compound  symmetry  system  functional  remark  result  experimental value
monoclinic calcium magnesium telluride CaMgTe4  P21/c, #14  -  LAK  -  ΔHf -0.9 eV/atom  -
rhombohedral SbNi2AlO6  R3, #146  -1% biaxial strain in the (0001) plane  PBE  doubtful  hole eff. mass (directional harmonic avg.) 4.284 m_e  -
trigonal Mg2GeO4  P-3m1, #164  -  rigid-ion Morse (force field)  without LO-TO splitting  highest Γ-point phonon frequency 883 1/cm  Mg2GeO4 (Fd-3m): highest zone-centre phonon 777 cm⁻¹ (powder, Raman)
monoclinic LaCN  C2/m, #12  -  PBEsol  doubtful: the cell isn't fully relaxed  average DOS within approximately ±0.2 eV of the Fermi level 0.450 states/eV per atom  -